Simulation summary

| Compound | Symmetry | Case | expt. | Functional | Remark | Result |
|---|---|---|---|---|---|---|
| rubidium gold copper telluride (Rb2AuCuTe2) | - | (100)-oriented film, slab thickness of about 8 Å, surface indexed in the ordered cell | - | DFT (PBEsol) | - | spectral absorptance of the suspended film at a wavelength of 193 nm 8.059 % |
| tetragonal Be12Au intermetallic | I4/mmm, no. 139 | - | - | r2SCAN meta-GGA | - | unit cell dimension a 7.317 Å; lattice parameter c 4.268 Å |
| trigonal zirconium tin molybdenum selenide (Zr2Sn3MoSe12) | P312, no. 149 | - | - | r2SCAN+rVV10 | doubtful: it includes the strain energy of another functional's geometry | mixing energy relative to ZrSn2Se6 and ZrMo2Se6 in the P-31c structure 16.00 meV/atom |
| monoclinic zinc aluminum tin nitride (Zn3Al2Sn3N8) | Pm, no. 6 | lead incorporated on the tin sublattice (Pb_Sn) (site 1 of 3), 1 of 6 replaced | - | r2SCAN meta-GGA | - | unit cell dimension a 5.772 Å; unit-cell parameter b 3.341 Å; lattice parameter c 10.85 Å; mean dopant–neighbour distance over the 4 closest atoms 2.178 Å; relative change in volume per atom 1.120 % |
| In2TeS | R3m | - | - | PET-MAD-S 1.6+D3(BJ) (machine-learned potential) | - | compression modulus 28 GPa |
| ilmenite-type ZnSnO3 | R-3, no. 148 | tantalum incorporated on the tin sublattice (Ta_Sn), 7.14% Ta doping | undoped ZnSnO3 (R-3): optical gap 3.7 eV (at an unstated temperature, by optical absorption) | WC | - | calculated largest eigenvalue gap in the neighborhood of the Fermi level 1.286 eV; calculated energy of the lowest unoccupied state relative to the highest occupied state 0.000 eV |
| monoclinic nickel bismuth fluoride (NiBiF5) | C2/c, no. 15 | - | - | BEEF-vdW | not the ground state | largest local spin magnetic moment μ_spin 1.705 Bohr magnetons |
| monoclinic cadmium mercury magnesium oxide (CdHgMgO3) | Cc, no. 9 | - | - | revTPSS | doubtful: it includes the strain energy of another functional's geometry | mixing energy relative to Hg2MgO3 and Cd2MgO3 in the Cmc21 structure -2.449 meV/atom |
| monoclinic BiInSb2Te6 | Cm, no. 8 | - | - | DFT-LDA | - | calculated energy of the lowest unoccupied state relative to the highest occupied state 0.000 eV |
| trigonal Mg2Ag3In intermetallic | P-3m1, no. 164 | (10-10) face, 12.2 Å thin film | - | HSE06 hybrid DFT | - | calculated band-gap energy 0.0 eV |
| Zr3NiCu2Al3 | P-62m | (10-10) surface, 22.5 Å film | - | HSE06 hybrid DFT | doubtful: it includes the strain energy of another functional's geometry | surface energy per unit area 2.1 J m⁻² |
| Os2O2BrCl3 | C2 | - | - | TM | - | calculated band-gap energy 0.0 eV |
| tetragonal SrMgZn intermetallic | P4/nmm, no. 129 | (001) face, 8.0 Å thin film | - | DFT (PBEsol) | - | surface energy per unit area 0.4 J m⁻² |
| Sc4Zn | I4/mmm | Cd substituting for Zn, 1 in 5 | - | r2SCAN meta-GGA | - | substitutional energy 0.3 eV |
| MgZn3O4 | Cmcm | neutral Zn vacancy (site 1 of 2), 32-atom cell | Mg0.25Zn0.75O (alloy, wurtzite, P63mc): band gap 3.8 eV (film, 300 K, optical absorption) | HSE06 hybrid DFT | - | calculated largest eigenvalue gap in the neighborhood of the Fermi level 2.434 eV; calculated energy of the lowest unoccupied state relative to the highest occupied state 0.243 eV; net magnetic moment of the simulation cell (spin only) 2 Bohr magnetons; largest local spin magnetic moment μ_spin 0.571 Bohr magnetons |
| monoclinic indium gallium phosphide (InGa2P3) | C2/m, no. 12 | (100) face, 11.9 Å thin film | - | MS-B86bl | - | CBM depth below vacuum 3.9 eV |
| monoclinic Sr2PtLi intermetallic | Cm, no. 8 | - | - | DFT (PBEsol) | - | mean atomic volume 31 Å^3/atom |
| tetragonal scheelite BiVO4 | - | (101) face, 14.0 Å thin film | - | r2SCAN meta-GGA | - | surface energy per unit area 0.4 J m⁻² |
| monoclinic IrCo7Ni2 intermetallic | C2/m, no. 12 | (100) face, 18.7 Å thin film | - | HSE06 hybrid DFT | doubtful: it includes the strain energy of another functional's geometry | surface energy per unit area 2.0 J m⁻² |
| rhombohedral lithium thallium titanium chloride (LiTl2TiCl6) | R-3, no. 148 | (10-10) face, 8.0 Å thin film | - | r2SCAN+rVV10 | doubtful: the smearing may have much effect on the result | ionization potential (IP) 4.7 eV |
| CrIr2Rh | I-4m2 | - | - | MS0 | - | net magnetic moment μ 0.4 μ_B/atom |
| orthorhombic aluminum niobium oxide (AlNbO4) | P2_12_12, no. 18 | - | - | GW (G₀W₀@r2SCAN) | - | calculated smallest valence-to-conduction band gap at the same k-point 4.351 eV |
| tetragonal cesium cobalt chloride (Cs3CoCl5) | I4/mcm, no. 140 | bromine incorporated on the chlorine sublattice (Br_Cl) (next to 1 Co), 1 of 20 replaced | - | HSE06 hybrid DFT | - | calculated largest eigenvalue gap in the neighborhood of the Fermi level 4.649 eV; calculated energy of the lowest unoccupied state relative to the highest occupied state 4.649 eV; net magnetic moment of the simulation cell (spin only) 12 Bohr magnetons; largest local spin magnetic moment μ_spin 2.648 Bohr magnetons |
| orthorhombic CoNi5 intermetallic | Cmmm, no. 65 | gold incorporated on the nickel sublattice (Au_Ni) (site 2 of 3), 1 of 30 replaced | - | HSE06 hybrid DFT | doubtful: the cells may be in different spin or electronic states, so their differences needn't come from the stated change | D(E) averaged from about 0.4 eV below to about 0.4 eV above E_F 0.336 states/eV per atom; degree of spin polarisation around E_F -37.94 %; net magnetic moment of the simulation cell (spin only) 34.41 Bohr magnetons; largest local spin magnetic moment μ_spin 2.246 Bohr magnetons |
| monoclinic Sb2AsS2 | C2/m, no. 12 | - | - | HISS | - | calculated largest eigenvalue gap in the neighborhood of the Fermi level 0.840 eV; calculated energy of the lowest unoccupied state relative to the highest occupied state 0.840 eV |
| Cd5HgTe6 | C2 | (100) surface, 13.8 Å film | - | HSE06 hybrid DFT | - | CBM depth below vacuum 3.9 eV |
| trigonal MgCd2Se2Te | P3m1, no. 156 | neutral tellurium interstitial (Te_i), vs. pure elements, 24 atoms/cell | - | PBEsol+D3(BJ) | doubtful: it includes the strain energy of another functional's geometry | ΔE_f 1.4 eV |
| tetragonal Ta5W intermetallic | P4/mmm, no. 123 | (101) face, 12.4 Å thin film | - | r2SCAN+SOC | - | work function Φ 3.8 eV |
| cubic Cs2AgBiCl6 | - | - | a = 10.751 Å (single crystal, 293 K, single-crystal X-ray diffraction) | r2SCAN meta-GGA | - | unit cell dimension a 10.80 Å |
| tetragonal Mg12In3Bi intermetallic | P4/mmm, no. 123 | - | - | HSE12s | doubtful | D(E) averaged from about 0.4 eV below to about 0.4 eV above E_F 0.336 states/eV per atom |
| Mg2Al2S2Se3 | - | 2D sheet | - | HSE06 hybrid DFT | - | CBM depth below vacuum 2.8 eV |
| triclinic Ga2Al2Te3Se3 | P1, no. 1 | - | - | PET-OMat-S (machine-learned potential) | - | G_VRH 18.94 GPa; Hill-averaged Young's modulus 45.84 GPa; Γ-point frequency of the computational cell's topmost phonon branch 346.0 cm-1; mixing energy relative to GaAlTe3 and GaAlSe3 in the Cc structure 24.32 meV/atom; VRH Poisson's ratio 0.210; longitudinal acoustic velocity (polycrystalline average) 3.343 km s⁻¹ |